Computed values

According to r²SCAN, the (101) face of calcium gallium oxide (Ca$_{2}$Ga$_{2}$O$_{5}$) in Ima2 (remark: may be polar) has a γ$_{surf}$ of 1.54 J m⁻². At the r²SCAN level, strontium rhodium arsenide (SrRh$_{4}$As$_{3}$) in P4/mmm shows an atomic volume of 18.1 Å³/atom. At the r²SCAN level, the (001) surface of Cu3SiSe4 in I-42m shows a r2SCAN E$_{ad}$(H$_{2}$O) of -0.44 eV, a r2SCAN E$_{ad}$(NH$_{3}$) of -0.73 eV and a r2SCAN adsorption energy difference (H$_{2}$O minus NH$_{3}$) of 0.286 eV. In experiments on PdSi (Pnma), the volume is 14.51 Å³/atom (diffraction). At the PBEsol level, MnP-type palladium monosilicide shows an atomic volume of 14.5 Å³/atom.